Simulation summary

| compound | symmetry | method | V/N [A^3/atom] | observed |
|---|---|---|---|---|
| monoclinic In2Ga2Te5S | Cm, #8 | rev-vdW-DF2 | 30.8 | - |
| orthorhombic YLuAu6 | Pmm2, #25 | PBEsol | 18.8 | - |
| monoclinic AlGa7Ge4O20 | P2, #3 | r²SCAN | 12.2 | - |
| orthorhombic Cd5S3Te2 | Imm2, #44 | PBEsol | 28.1 | - |
| cubic Mg2Sc6N | Fm-3m, #225 | r²SCAN | 21.2 | - |
| Rb2KTa3O9 | P3m1 | HSE06 | 13.0 | - |
| Li3PSe4 | I-42m | PBEsol | 22.5 | - |
| monoclinic Sc6O5 | C2/m, #12 | PBEsol | 11.8 | - |
| tetragonal In3BiTe4 | I4/mmm, #139 | PET-MAD-S 1.6 (machine-learned potential) | 31.7 | - |
| rhombohedral Fe4Co3 | R-3m, #166 | r2SCAN+rVV10 | 11.3 | - |
| orthorhombic TaRuRh2 | Cmcm, #63 | HSEsol | 14.0 | - |
| Mg4SeTe3 | Amm2 | PET-OMAD-S+D3(BJ) (machine-learned potential) | 30.2 | - |
| TaRh2 | I41/amd | r2SCAN+SOC | 14.9 | - |
| YZrGe | P4/nmm | PBEsol | 22.4 | - |
| monoclinic Ru4Co5Ir3 | C2, #5 | MACE-MPA-0 (machine-learned potential) | 12.9 | - |
| tetragonal Ca5PdAu4 | P4/mmm, #123 | r²SCAN | 23.0 | - |
| Ni3Ag3Au2In16 | I222 | r²SCAN | 20.7 | - |
| monoclinic NiPdIr4Si4 | C2/m, #12 | HISS | 13.6 | - |
| Ag2ZrCl6 | R-3 | r²SCAN | 25.2 | - |
| rhombohedral CdS | R3m, #160 | r2SCAN+D3(BJ) | 25.0 | CdS (F-43m): volume = 24.81 Å³/atom (diffraction) |
| hexagonal Ca3Sn | P63/mmc, #194 | PET-MAD-S 1.6 (machine-learned potential) | 31.2 | - |
| monoclinic WTi3Mo2C6 | C2/m, #12 | r²SCAN | 10.2 | - |
| tetragonal SrPtCuAs2 | P4/nmm, #129 | PET-MAD-S 1.6 (machine-learned potential) | 19.6 | - |
| La3CuO6 | P2/m | HSE06 | 14.8 | - |
| rhombohedral Cd5S4Se | R-3m, #166 | r2SCAN+D4 | 20.5 | - |
| hexagonal ReCoSi | P-62m, #189 | MACE-MPA-0 (machine-learned potential) | 12.1 | - |
| hexagonal Ta3NbZn12 | P-6m2, #187 | HSE06 | 16.0 | - |
| TaTiFe | Imma | r²SCAN | 15.0 | - |
| monoclinic MnFeCo2Ni6 | P21/m, #11 | PET-OMat-S (machine-learned potential) | 11.1 | - |
| Sr5Sb4O15 | P-3m1 | r²SCAN | 13.3 | - |
| monoclinic Ga2AlInAs2Sb2 | C2/m, #12 | PET-OMAD-S (machine-learned potential) | 27.5 | - |
| AgAu3Hg2O8 | P-1 | r²SCAN | 13.2 | - |